Relaxed structures from a DFT study of Re on Nb's site in Nb2O5 (C2/c)

They can include metastable forms and reference structures, such as a clean host or a free molecule. Learned potentials proposed many of the starting structures, and made any amorphous part.

A periodic cell (Nb19O50Re, charge +2), relaxed in r2SCAN with forces of up to 0.19 eV/Å left:
70
Lattice="6.3972 -7.3394 0.0298 -7.8231 -2.4465 5.3619 -4.9713 -7.3394 -5.4214" pbc="T T T"
Nb -0.785 -13.463 -4.06
Nb -3.559 -11.014 -4.076
O -5.205 -6.794 -4.048
Re -3.537 -6.133 -3.985
O -1.723 -15.036 -3.397
O -1.74 -10.14 -3.392
O 2.185 -12.016 -2.88
O -4.269 -9.502 -2.909
O -0.7 -12.503 -2.53
O -7.119 -10.068 -2.547
O -0.716 -7.606 -2.531
O -3.222 -11.86 -2.052
O -3.25 -6.95 -2.093
O 3.17 -9.443 -2.001
Nb -4.207 -13.353 -1.385
Nb -1.41 -10.933 -1.353
O 0.381 -10.248 -1.36
Nb -7.832 -8.54 -1.386
Nb -4.267 -8.521 -1.37
O -6.048 -7.804 -1.388
Nb 2.156 -6.082 -1.365
O -6.03 -12.731 -1.346
Nb 2.17 -10.95 -1.309
Nb -1.395 -6.082 -1.348
O 0.368 -5.339 -1.349
O -2.498 -14.344 -0.698
O -8.879 -11.853 -0.702
O -2.449 -9.418 -0.718
O 3.955 -6.983 -0.677
O -2.443 -4.542 -0.712
O -4.974 -10.082 -0.235
O 1.425 -7.597 -0.165
O -4.97 -5.193 -0.234
O 1.425 -2.682 -0.178
O -4.984 -15.007 -0.067
O -7.792 -14.419 0.139
O -1.451 -11.967 0.161
O -7.88 -9.521 0.158
O -1.428 -7.07 0.174
O -1.42 -2.164 0.19
O -3.942 -7.714 0.648
O -3.952 -2.817 0.641
O -3.966 -12.627 0.661
O 2.471 -5.243 0.719
O -10.448 -10.023 0.757
Nb -8.477 -11.086 1.322
Nb -4.937 -11.044 1.314
O -0.356 -9.342 1.328
Nb -2.135 -8.605 1.349
O -6.758 -6.901 1.298
Nb -8.52 -6.154 1.295
Nb -4.958 -6.175 1.297
Nb -2.137 -3.719 1.339
O -6.734 -11.802 1.351
Nb 1.417 -8.599 1.352
O -0.35 -4.444 1.355
O -9.625 -7.729 1.928
O -3.167 -10.156 1.981
O -3.184 -5.246 1.996
O -5.73 -4.616 2.436
O -5.694 -9.52 2.473
O 0.707 -7.098 2.565
O -8.541 -5.184 2.832
O -2.14 -7.605 2.87
O -4.661 -6.974 3.366
O -4.664 -2.096 3.368
Nb -2.84 -10.974 4.041
O -1.066 -10.238 4.047
Nb -2.86 -6.071 4.038
Nb -5.685 -3.654 3.953

A periodic cell (Nb19O50Re, atomic moments summing to 1.9 μB), relaxed in r2SCAN with forces of up to 0.17 eV/Å left:
70
Lattice="6.3972 -7.3394 0.0298 -7.8231 -2.4465 5.3619 -4.9713 -7.3394 -5.4214" pbc="T T T"
Nb -0.676 -13.525 -4.057
Nb -3.545 -11.073 -4.073
O -5.272 -6.805 -4.072
Re -3.487 -6.1 -3.972
O -1.726 -15.06 -3.402
O -1.762 -10.142 -3.391
O 2.153 -11.984 -2.886
O -4.282 -9.528 -2.901
O -0.716 -12.5 -2.53
O -7.104 -10.072 -2.547
O -0.711 -7.602 -2.52
O -3.227 -6.971 -2.09
O -3.252 -11.892 -2.019
O 3.158 -9.431 -2.004
Nb -1.428 -10.978 -1.377
O 0.354 -10.25 -1.361
Nb -7.818 -8.526 -1.389
Nb -4.252 -8.528 -1.387
O -6.035 -7.791 -1.392
Nb -4.25 -13.438 -1.347
O -6.036 -12.716 -1.348
Nb 2.144 -10.962 -1.333
Nb -1.401 -6.072 -1.349
Nb 2.156 -6.074 -1.34
O 0.369 -5.333 -1.34
O -2.445 -14.322 -0.703
O -8.862 -11.863 -0.718
O -2.452 -9.419 -0.717
O 3.947 -6.981 -0.67
O -2.452 -4.542 -0.714
O -4.932 -15.008 -0.157
O -4.979 -10.061 -0.219
O 1.42 -7.617 -0.182
O -4.979 -5.172 -0.217
O 1.417 -2.716 -0.164
O -7.822 -14.403 0.142
O -7.821 -9.505 0.147
O -1.439 -11.956 0.172
O -1.425 -7.064 0.171
O -1.426 -2.167 0.18
O -3.948 -2.813 0.645
O -3.959 -12.598 0.685
O -10.37 -10.107 0.668
O -3.945 -7.691 0.659
O 2.461 -5.257 0.704
O -6.777 -11.763 1.314
Nb -4.988 -11.053 1.314
Nb -8.571 -11.037 1.306
O -0.359 -9.331 1.338
Nb -2.149 -8.615 1.34
O -6.747 -6.886 1.316
Nb -4.969 -6.153 1.323
Nb -8.527 -6.145 1.303
O -0.368 -4.449 1.338
Nb -2.145 -3.715 1.339
Nb 1.424 -8.593 1.357
O -9.543 -7.704 1.934
O -3.174 -10.148 1.987
O -3.171 -5.247 1.995
O -5.688 -9.514 2.492
O 0.714 -7.081 2.524
O -5.692 -4.621 2.512
O -2.14 -7.605 2.859
O -8.531 -5.173 2.85
O -4.655 -6.981 3.364
O -4.657 -2.091 3.368
Nb -2.854 -10.978 4.032
O -1.086 -10.229 4.028
Nb -2.862 -6.069 4.043
Nb -5.7 -3.608 4.036

A periodic cell (Nb19O50Re, charge -2), relaxed in r2SCAN with forces of up to 0.19 eV/Å left:
70
Lattice="6.3972 -7.3394 0.0298 -7.8231 -2.4465 5.3619 -4.9713 -7.3394 -5.4214" pbc="T T T"
Nb -0.675 -13.538 -4.092
O -5.28 -6.775 -4.075
Nb -3.559 -11.105 -4.049
Re -3.496 -6.097 -3.949
O -1.73 -15.079 -3.405
O -1.79 -10.143 -3.405
O 2.171 -11.98 -2.878
O -4.303 -9.531 -2.902
O -7.097 -10.083 -2.552
O -0.721 -12.513 -2.542
O -0.707 -7.593 -2.543
O -3.21 -6.986 -2.087
O -3.266 -11.897 -2.024
O 3.165 -9.416 -2.024
O -6.048 -12.714 -1.371
Nb -1.449 -11.016 -1.415
O 0.331 -10.262 -1.4
Nb -7.819 -8.526 -1.409
Nb -4.251 -8.537 -1.383
O -6.029 -7.791 -1.394
Nb -1.408 -6.075 -1.368
O 0.364 -5.326 -1.353
Nb -4.285 -13.494 -1.317
Nb 2.118 -10.967 -1.318
Nb 2.136 -6.096 -1.343
O -2.434 -14.324 -0.713
O -8.852 -11.874 -0.732
O -2.45 -9.412 -0.719
O 3.933 -6.988 -0.688
O -2.453 -4.556 -0.719
O -4.909 -14.982 -0.162
O -4.98 -10.063 -0.214
O 1.415 -7.636 -0.214
O -4.993 -5.168 -0.207
O 1.414 -2.716 -0.14
O -7.828 -14.409 0.126
O -7.805 -9.506 0.13
O -1.45 -11.965 0.163
O -1.409 -7.067 0.157
O -1.417 -2.161 0.179
O -10.332 -10.122 0.637
O -3.932 -2.795 0.638
O -3.965 -12.599 0.684
O -3.942 -7.685 0.653
O 2.435 -5.27 0.692
O -6.782 -11.769 1.283
Nb -4.998 -11.069 1.319
Nb -8.591 -11.037 1.28
O -0.361 -9.35 1.328
Nb -2.143 -8.631 1.309
O -6.75 -6.898 1.31
Nb -4.99 -6.157 1.337
Nb -8.536 -6.143 1.293
O -0.392 -4.449 1.314
Nb -2.173 -3.711 1.323
Nb 1.416 -8.565 1.377
O -9.543 -7.694 1.924
O -3.17 -10.15 1.972
O -3.175 -5.255 1.989
O -5.698 -9.509 2.47
O 0.712 -7.077 2.475
O -5.682 -4.633 2.533
O -2.143 -7.615 2.836
O -8.52 -5.181 2.861
O -4.664 -6.995 3.365
O -4.656 -2.103 3.356
Nb -2.868 -10.997 4.017
O -1.097 -10.221 4.011
Nb -2.867 -6.078 4.019
Nb -5.721 -3.606 4.073

A periodic cell (Nb19O50Re, charge -2, atomic moments summing to 1.9 μB), relaxed in r2SCAN with forces of up to 0.25 eV/Å left:
70
Lattice="6.3972 -7.3394 0.0298 -7.8231 -2.4465 5.3619 -4.9713 -7.3394 -5.4214" pbc="T T T"
Nb -0.653 -13.531 -4.088
O -5.286 -6.812 -4.089
Nb -3.547 -11.093 -4.044
Re -3.474 -6.112 -3.925
O -1.726 -15.068 -3.407
O -1.78 -10.142 -3.39
O 2.161 -11.958 -2.876
O -4.292 -9.529 -2.895
O -7.096 -10.072 -2.551
O -0.709 -12.516 -2.535
O -0.709 -7.593 -2.527
O -3.255 -11.905 -2.021
O 3.169 -9.404 -2.008
O -3.215 -6.979 -2.044
O -6.055 -12.675 -1.374
Nb -1.461 -11.02 -1.404
O 0.332 -10.264 -1.383
Nb -7.818 -8.514 -1.394
Nb -4.249 -8.545 -1.363
O -6.025 -7.798 -1.378
Nb -4.305 -13.518 -1.297
Nb 2.117 -10.961 -1.329
Nb -1.418 -6.075 -1.346
Nb 2.144 -6.067 -1.343
O 0.362 -5.333 -1.348
O -2.416 -14.308 -0.701
O -8.857 -11.871 -0.729
O -2.443 -9.422 -0.699
O 3.941 -6.975 -0.675
O -2.454 -4.535 -0.707
O -4.939 -14.954 -0.182
O -4.971 -10.056 -0.195
O 1.421 -7.629 -0.198
O -4.987 -5.168 -0.217
O 1.419 -2.714 -0.145
O -7.822 -14.397 0.137
O -7.802 -9.502 0.14
O -1.434 -11.952 0.182
O -1.404 -7.062 0.177
O -1.42 -2.156 0.187
O -10.33 -10.126 0.617
O -3.95 -12.595 0.684
O -3.929 -7.681 0.667
O 2.448 -5.265 0.686
O -3.943 -2.806 0.653
O -6.783 -11.758 1.292
Nb -4.999 -11.073 1.334
Nb -8.593 -11.023 1.291
O -0.352 -9.334 1.343
Nb -2.144 -8.628 1.329
O -6.742 -6.892 1.319
Nb -8.521 -6.141 1.302
Nb -4.975 -6.148 1.332
O -0.377 -4.445 1.325
Nb -2.155 -3.71 1.334
Nb 1.427 -8.574 1.367
O -9.54 -7.686 1.941
O -3.168 -10.145 1.991
O -3.164 -5.254 1.998
O -5.694 -9.511 2.489
O 0.711 -7.079 2.502
O -5.677 -4.623 2.518
O -2.136 -7.605 2.849
O -8.518 -5.169 2.861
O -4.655 -6.982 3.361
O -4.65 -2.094 3.366
Nb -2.863 -10.985 4.025
O -1.089 -10.225 4.015
Nb -2.851 -6.059 4.028
Nb -5.707 -3.606 4.061

A periodic cell (Nb19O50Re, charge -4), relaxed in r2SCAN with forces of up to 0.21 eV/Å left:
70
Lattice="6.3972 -7.3394 0.0298 -7.8231 -2.4465 5.3619 -4.9713 -7.3394 -5.4214" pbc="T T T"
Nb -0.585 -13.551 -4.122
Nb -3.573 -11.133 -4.022
O -5.229 -6.777 -4.012
Re -3.363 -6.104 -3.76
O -1.706 -15.054 -3.419
O -1.81 -10.145 -3.428
O -4.368 -9.58 -2.917
O 2.216 -11.95 -2.792
O -0.7 -12.506 -2.559
O -7.108 -10.071 -2.595
O -0.745 -7.619 -2.594
O -3.274 -11.905 -2.024
O -3.374 -7.098 -1.956
O 3.18 -9.374 -1.95
Nb -1.638 -6.071 -1.641
Nb -1.467 -11.026 -1.481
O -6.066 -12.679 -1.374
O 0.283 -10.205 -1.42
Nb -7.848 -8.503 -1.421
O -6.067 -7.799 -1.385
O 0.288 -5.374 -1.383
Nb 2.075 -10.914 -1.27
Nb -4.344 -8.675 -1.331
Nb 2.022 -6.034 -1.305
Nb -4.333 -13.545 -1.212
O -2.382 -14.275 -0.723
O -8.845 -11.887 -0.745
O -2.499 -9.461 -0.717
O 3.959 -6.94 -0.668
O -2.49 -4.518 -0.732
O -5.061 -10.101 -0.156
O 1.411 -7.618 -0.169
O -5.027 -5.13 -0.185
O -4.905 -14.919 -0.074
O 1.404 -2.726 -0.127
O -7.805 -14.389 0.134
O -7.788 -9.52 0.107
O -1.482 -7.084 0.068
O -1.396 -11.903 0.152
O -1.422 -2.135 0.151
O -3.928 -12.553 0.699
O -10.295 -10.112 0.666
O -4.007 -7.696 0.671
O 2.436 -5.272 0.687
O -3.962 -2.777 0.677
Nb -8.546 -11.067 1.225
Nb -2.089 -8.503 1.192
O -6.739 -11.794 1.341
O -0.354 -9.346 1.33
O -6.717 -6.889 1.332
Nb -8.442 -6.027 1.283
O -0.398 -4.485 1.3
Nb -2.147 -3.687 1.265
Nb -4.96 -11.053 1.43
Nb 1.408 -8.552 1.419
Nb -4.963 -6.132 1.358
O -9.456 -7.574 1.814
O -3.169 -10.103 1.988
O -3.166 -5.235 1.979
O -5.73 -9.51 2.529
O 0.69 -7.089 2.545
O -5.684 -4.594 2.547
O -2.142 -7.589 2.822
O -8.464 -5.099 2.872
O -4.691 -6.97 3.378
O -4.654 -2.09 3.382
Nb -2.848 -10.903 3.99
Nb -2.854 -6.104 3.983
O -1.062 -10.157 4.075
Nb -5.722 -3.619 4.127

A periodic cell (Nb19O50Re, charge -3, atomic moments summing to 1 μB), relaxed in r2SCAN with forces of up to 0.22 eV/Å left:
70
Lattice="6.3972 -7.3394 0.0298 -7.8231 -2.4465 5.3619 -4.9713 -7.3394 -5.4214" pbc="T T T"
Nb -0.591 -13.555 -4.106
Nb -3.574 -11.132 -4.039
O -5.232 -6.786 -4.017
Re -3.368 -6.107 -3.768
O -1.708 -15.055 -3.407
O -1.792 -10.151 -3.429
O -4.36 -9.573 -2.93
O 2.207 -11.945 -2.793
O -0.701 -12.5 -2.567
O -7.107 -10.071 -2.591
O -0.742 -7.619 -2.589
O -3.268 -11.902 -2.037
O 3.174 -9.388 -1.966
O -3.371 -7.088 -1.947
Nb -1.633 -6.063 -1.617
Nb -1.479 -11.018 -1.465
O -6.068 -12.679 -1.371
O 0.279 -10.208 -1.422
Nb -4.346 -8.666 -1.352
Nb -7.847 -8.507 -1.404
O -6.074 -7.791 -1.393
O 0.291 -5.381 -1.378
Nb 2.075 -10.902 -1.28
Nb 2.031 -6.029 -1.31
Nb -4.33 -13.544 -1.213
O -2.38 -14.278 -0.72
O -8.849 -11.881 -0.736
O -2.506 -9.459 -0.717
O 3.959 -6.948 -0.661
O -2.487 -4.513 -0.74
O -5.068 -10.098 -0.177
O 1.414 -7.617 -0.169
O -5.019 -5.129 -0.183
O -4.9 -14.923 -0.08
O 1.407 -2.727 -0.138
O -7.809 -14.393 0.132
O -7.792 -9.526 0.118
O -1.487 -7.083 0.079
O -1.383 -11.908 0.153
O -1.426 -2.139 0.152
O -3.922 -12.545 0.692
O -10.308 -10.127 0.675
O -4.013 -7.705 0.672
O 2.438 -5.27 0.686
O -3.96 -2.78 0.669
Nb -8.543 -11.077 1.248
Nb -2.091 -8.503 1.202
O -0.352 -9.344 1.335
O -6.718 -6.885 1.337
Nb -4.957 -6.145 1.346
Nb -8.447 -6.03 1.284
O -0.394 -4.483 1.301
Nb -2.149 -3.69 1.278
O -6.734 -11.791 1.352
Nb -4.954 -11.034 1.411
Nb 1.405 -8.549 1.408
O -9.458 -7.581 1.821
O -3.172 -10.104 1.995
O -3.172 -5.232 1.979
O -5.722 -9.509 2.527
O 0.697 -7.085 2.547
O -5.691 -4.595 2.55
O -2.145 -7.587 2.823
O -8.473 -5.101 2.869
O -4.689 -6.965 3.372
O -4.657 -2.09 3.379
Nb -2.847 -10.908 3.997
Nb -2.853 -6.101 3.993
O -1.066 -10.171 4.073
Nb -5.712 -3.613 4.109

A periodic cell (Nb19O50Re, charge -1, atomic moments summing to 2.9 μB), relaxed in r2SCAN with forces of up to 0.19 eV/Å left:
70
Lattice="6.3972 -7.3394 0.0298 -7.8231 -2.4465 5.3619 -4.9713 -7.3394 -5.4214" pbc="T T T"
Nb -0.651 -13.531 -4.077
Nb -3.544 -11.093 -4.05
O -5.28 -6.823 -4.096
Re -3.475 -6.112 -3.933
O -1.719 -15.063 -3.411
O -1.763 -10.143 -3.394
O 2.154 -11.955 -2.879
O -4.285 -9.529 -2.895
O -7.097 -10.069 -2.555
O -0.7 -12.512 -2.538
O -0.716 -7.594 -2.526
O -3.249 -11.902 -2.015
O 3.16 -9.412 -2.002
O -3.229 -6.973 -2.043
O -6.054 -12.669 -1.382
Nb -1.466 -11.02 -1.392
O 0.328 -10.263 -1.371
Nb -7.818 -8.515 -1.393
Nb -4.25 -8.54 -1.373
O -6.027 -7.793 -1.386
Nb -4.304 -13.519 -1.303
Nb 2.116 -10.956 -1.336
Nb -1.415 -6.07 -1.342
Nb 2.149 -6.068 -1.339
O 0.363 -5.336 -1.344
O -2.409 -14.31 -0.704
O -8.857 -11.867 -0.728
O -2.447 -9.425 -0.706
O 3.947 -6.976 -0.679
O -2.454 -4.536 -0.714
O -4.94 -14.952 -0.187
O -4.978 -10.056 -0.2
O 1.424 -7.624 -0.193
O -4.984 -5.171 -0.211
O 1.421 -2.722 -0.146
O -7.818 -14.397 0.134
O -7.803 -9.501 0.141
O -1.429 -11.955 0.187
O -1.416 -7.061 0.178
O -1.426 -2.162 0.18
O -10.341 -10.13 0.628
O -3.949 -12.588 0.69
O -3.939 -7.687 0.668
O 2.455 -5.263 0.694
O -3.948 -2.809 0.651
O -6.784 -11.762 1.304
Nb -5.001 -11.067 1.326
Nb -8.593 -11.024 1.297
O -0.354 -9.33 1.341
Nb -2.145 -8.625 1.336
O -6.744 -6.893 1.328
Nb -8.523 -6.145 1.304
Nb -4.971 -6.148 1.331
O -0.373 -4.449 1.322
Nb -2.15 -3.71 1.334
Nb 1.429 -8.58 1.362
O -9.537 -7.692 1.94
O -3.171 -10.148 1.99
O -3.171 -5.249 1.991
O -5.688 -9.512 2.494
O 0.716 -7.077 2.504
O -5.683 -4.621 2.519
O -2.138 -7.605 2.852
O -8.525 -5.172 2.855
O -4.657 -6.982 3.363
O -4.649 -2.093 3.365
Nb -2.862 -10.98 4.027
O -1.088 -10.23 4.019
Nb -2.851 -6.059 4.033
Nb -5.703 -3.604 4.055

A periodic cell (Nb19O50Re, charge +1, atomic moments summing to 1 μB), relaxed in r2SCAN with forces of up to 0.38 eV/Å left:
70
Lattice="6.3972 -7.3394 0.0298 -7.8231 -2.4465 5.3619 -4.9713 -7.3394 -5.4214" pbc="T T T"
Nb -0.706 -13.508 -4.052
Nb -3.544 -11.049 -4.092
O -5.24 -6.837 -4.057
Re -3.515 -6.119 -3.981
O -1.73 -15.042 -3.398
O -1.752 -10.143 -3.394
O 2.136 -11.995 -2.885
O -4.267 -9.512 -2.907
O -0.716 -12.508 -2.526
O -7.111 -10.065 -2.549
O -0.727 -7.604 -2.524
O -3.248 -6.948 -2.119
O -3.239 -11.862 -2.049
O 3.163 -9.441 -2.006
Nb -4.206 -13.36 -1.38
Nb -1.404 -10.95 -1.367
O 0.37 -10.24 -1.356
Nb -7.826 -8.531 -1.391
Nb -4.255 -8.532 -1.378
O -6.038 -7.799 -1.391
Nb -1.387 -6.07 -1.351
O -6.027 -12.734 -1.338
Nb 2.162 -10.966 -1.334
Nb 2.164 -6.077 -1.342
O 0.374 -5.328 -1.334
O -2.48 -14.33 -0.696
O -8.866 -11.866 -0.713
O -2.451 -9.416 -0.722
O 3.951 -6.986 -0.668
O -2.448 -4.543 -0.714
O -4.98 -10.074 -0.229
O 1.42 -7.6 -0.16
O -4.975 -5.177 -0.222
O 1.412 -2.718 -0.194
O -4.942 -15.005 -0.076
O -7.796 -14.424 0.143
O -7.854 -9.506 0.15
O -1.451 -11.959 0.16
O -1.432 -7.066 0.165
O -1.422 -2.171 0.178
O -3.946 -7.697 0.649
O -3.973 -12.618 0.67
O -10.419 -10.103 0.685
O 2.479 -5.247 0.712
O -3.95 -2.811 0.653
O -6.767 -11.763 1.327
Nb -8.548 -11.052 1.309
Nb -4.972 -11.045 1.316
O -0.361 -9.333 1.333
Nb -2.146 -8.607 1.343
O -6.75 -6.89 1.309
Nb -8.526 -6.153 1.296
Nb -4.964 -6.155 1.316
Nb -2.14 -3.718 1.34
Nb 1.423 -8.606 1.356
O -0.357 -4.448 1.354
O -9.578 -7.72 1.936
O -3.178 -10.149 1.981
O -3.168 -5.249 1.999
O -5.692 -9.518 2.494
O -5.698 -4.62 2.489
O 0.704 -7.095 2.569
O -8.536 -5.174 2.834
O -2.138 -7.605 2.863
O -4.65 -6.983 3.368
O -4.661 -2.089 3.374
Nb -2.849 -10.978 4.033
O -1.08 -10.225 4.031
Nb -2.858 -6.074 4.046
Nb -5.696 -3.623 4.009

A periodic cell (Nb19O50Re, charge -2), relaxed in r2SCAN with forces of up to 0.18 eV/Å left:
70
Lattice="6.3972 -7.3394 0.0298 -7.8231 -2.4465 5.3619 -4.9713 -7.3394 -5.4214" pbc="T T T"
Nb -0.639 -13.538 -4.091
Nb -3.557 -11.103 -4.035
O -5.257 -6.768 -4.041
Re -3.437 -6.109 -3.872
O -1.712 -15.074 -3.384
O -1.789 -10.126 -3.404
O -4.315 -9.541 -2.903
O 2.2 -11.984 -2.838
O -0.692 -12.484 -2.558
O -7.087 -10.077 -2.54
O -0.706 -7.581 -2.548
O -3.251 -11.9 -2.009
O 3.173 -9.414 -1.991
O -3.239 -7.027 -1.99
Nb -1.465 -11.018 -1.42
O 0.326 -10.238 -1.396
Nb -4.281 -8.586 -1.357
Nb -7.822 -8.508 -1.389
O -6.031 -7.783 -1.371
Nb -1.473 -6.071 -1.399
Nb -4.301 -13.514 -1.256
O -6.055 -12.684 -1.346
Nb 2.102 -10.937 -1.289
Nb 2.122 -6.063 -1.316
O 0.351 -5.357 -1.335
O -2.394 -14.304 -0.701
O -8.858 -11.859 -0.712
O -2.458 -9.422 -0.695
O 3.953 -6.975 -0.672
O -2.445 -4.533 -0.711
O -5 -10.059 -0.172
O 1.429 -7.625 -0.181
O -4.981 -5.153 -0.193
O -4.901 -14.941 -0.109
O 1.417 -2.716 -0.135
O -7.813 -14.395 0.131
O -7.811 -9.514 0.143
O -1.41 -7.063 0.149
O -1.413 -11.95 0.167
O -1.412 -2.144 0.197
O -3.936 -12.563 0.701
O -10.35 -10.095 0.677
O -3.945 -7.686 0.679
O 2.445 -5.262 0.705
O -3.936 -2.79 0.663
O -6.761 -11.784 1.318
Nb -8.55 -11.048 1.296
Nb -2.119 -8.603 1.304
O -6.723 -6.898 1.328
Nb -4.964 -6.159 1.345
Nb -8.488 -6.106 1.304
O -0.384 -4.455 1.328
Nb -2.153 -3.693 1.335
Nb -4.974 -11.059 1.373
O -0.345 -9.344 1.351
Nb 1.424 -8.549 1.401
O -9.517 -7.639 1.896
O -3.161 -10.124 2.001
O -3.171 -5.237 2
O -5.695 -9.51 2.51
O 0.718 -7.077 2.524
O -5.689 -4.614 2.537
O -2.134 -7.589 2.839
O -8.502 -5.142 2.88
O -4.667 -6.971 3.374
O -4.65 -2.097 3.384
Nb -2.838 -10.969 4.033
Nb -2.853 -6.064 4.025
O -1.075 -10.193 4.058
Nb -5.705 -3.612 4.077

A periodic cell (Nb19O50Re, charge -2), relaxed in r2SCAN with forces of up to 0.20 eV/Å left:
70
Lattice="6.3972 -7.3394 0.0298 -7.8231 -2.4465 5.3619 -4.9713 -7.3394 -5.4214" pbc="T T T"
Nb -0.604 -13.551 -4.096
Nb -3.576 -11.124 -4.051
O -5.225 -6.773 -4.013
Re -3.373 -6.112 -3.796
O -1.711 -15.058 -3.399
O -1.794 -10.137 -3.43
O -4.351 -9.567 -2.93
O 2.208 -11.964 -2.818
O -0.695 -12.485 -2.579
O -7.106 -10.072 -2.578
O -0.738 -7.61 -2.582
O -3.262 -11.906 -2.036
O 3.167 -9.411 -1.975
O -3.353 -7.078 -1.958
Nb -1.608 -6.066 -1.569
Nb -1.485 -11.009 -1.454
O -6.072 -12.687 -1.364
O 0.286 -10.212 -1.421
Nb -4.345 -8.655 -1.359
Nb -7.85 -8.508 -1.394
O -6.073 -7.791 -1.391
O 0.297 -5.388 -1.366
Nb 2.075 -10.901 -1.289
Nb 2.049 -6.033 -1.312
Nb -4.324 -13.527 -1.229
O -2.383 -14.283 -0.717
O -8.863 -11.864 -0.723
O -2.505 -9.452 -0.716
O 3.958 -6.956 -0.664
O -2.476 -4.525 -0.746
O -5.071 -10.098 -0.188
O 1.416 -7.617 -0.171
O -5.005 -5.136 -0.2
O -4.89 -14.925 -0.076
O 1.411 -2.719 -0.145
O -7.815 -14.394 0.126
O -1.384 -11.916 0.149
O -7.825 -9.531 0.13
O -1.473 -7.077 0.089
O -1.429 -2.141 0.16
O -3.921 -12.54 0.687
O -10.351 -10.086 0.701
O -4.005 -7.709 0.667
O 2.443 -5.268 0.689
O -3.96 -2.787 0.657
Nb -2.093 -8.518 1.224
Nb -8.516 -11.09 1.273
O -0.352 -9.345 1.339
O -6.721 -6.887 1.327
Nb -4.955 -6.156 1.33
Nb -8.454 -6.038 1.283
O -0.394 -4.475 1.304
Nb -2.154 -3.686 1.295
O -6.732 -11.797 1.356
Nb -4.942 -11.023 1.399
Nb 1.408 -8.549 1.401
O -9.477 -7.588 1.836
O -3.172 -10.107 1.993
O -3.184 -5.228 1.978
O -5.716 -9.511 2.524
O 0.7 -7.085 2.547
O -5.707 -4.598 2.529
O -2.15 -7.581 2.819
O -8.485 -5.107 2.865
O -4.691 -6.96 3.366
O -4.661 -2.094 3.38
Nb -2.839 -10.915 4.01
Nb -2.865 -6.088 4.002
O -1.069 -10.178 4.077
Nb -5.709 -3.622 4.074
